Formula & Space group & Case & Method & Remark & Result & experiment \\
\hline
Bi$_4$CaO$_8$Sr & Cm & - & LDA & - & mean electron effective mass 0.46 electron masses & - \\
CaPt$_3$Sc$_2$ & P4/mmm & - & HSE12s & without LO-TO splitting & highest zone-center phonon frequency 263 cm⁻¹ & - \\
AlO$_3$Sc & P2$_1$/m & - & HSE06 & - & volume 11.8 Å³ per atom & AlO3Sc (Pnma): volume 9.30 Å³/atom (283 K, diffraction) \\
rutile VO2 & P42/mnm & at 4.5 GPa & r2SCAN & - & net magnetic moment 0.33 μB per atom & - \\